Calculated properties

monoclinic CuGeO₃ (copper germanate) [No. 12] by r²SCAN+U → atomic volume 13 Å³/atom [observed: CuGeO3 (Pmma): volume = 11.95 Å³/atom (diffraction)]
cubic Fe₃Co₄Ga [No. 229] by r²SCAN → calculated density 8.56 g/cm^3, energy above the lowest-energy combination of other phases 20 meV/atom, cohesive energy 4.69 eV/atom, DOS at EF 0.18 per eV per atom
orthorhombic NiIn [No. 63] by r²SCAN → atomic volume 16 Å³/atom
orthorhombic La₂Pt₅Bi₃(121) surface [No. 72] by r²SCAN → surface formation energy 0.6 J m⁻²